- CuNaO (space group No. 123): HSE06 hybrid DFT calculated energy gap 2.1 eV
- ScNbO4 (space group P-4m2), at 20 GPa: BLYP calculated energy gap 1.9 eV [expt.: ScNbO4 (monoclinic wolframite-type, P2/c) at ambient pressure: band gap = 4.8 eV (powder, UV-vis diffuse reflectance)]
- antifluorite SnK₂Cl₆, biaxially strained by +2.25% in the (001) plane, cell otherwise fixed: HSE06 hybrid DFT calculated energy gap 3.8 eV
- PtIrW₂ (space group No. 25), [010] axis strained uniaxially by +3%: r2SCAN meta-GGA calculated energy gap 0.0 eV
- TiW2VSi4 (space group Pmm2): MS2 calculated energy gap 0.0 eV
- Mg₅PbS₃Se₃ (space group No. 8), under 2 GPa: DFT-LDA calculated energy gap 2.0 eV
- Ir₃RuSi₈ (space group No. 12): r2SCAN meta-GGA calculated energy gap 0.0 eV
- AlInSc₃N₅ (space group No. 8), fixed Sc₃GaAlN₅ cell: r2SCAN meta-GGA calculated energy gap 1.3 eV
- HfAl₂SrO₆ (space group No. 155): DFT (PBE) calculated energy gap 3.6 eV
- TiSnSrBaO₆ (space group No. 47): LAK calculated energy gap 3.3 eV
- osbornite (TiN), [001] axis strained uniaxially by +2%: rSCAN calculated energy gap 0.0 eV [expt.: unstrained TiN (rock-salt (B1), Fm-3m): band gap = 0 eV (a metal, no gap)]
- ZnMgO₂ (space group No. 115), biaxially strained by +2.4% in the (100) plane, cell otherwise fixed: GLLB-SC calculated energy gap 4.0 eV [expt.: Mg0.5Zn0.5O (alloy): band gap = 4.5 eV (film)]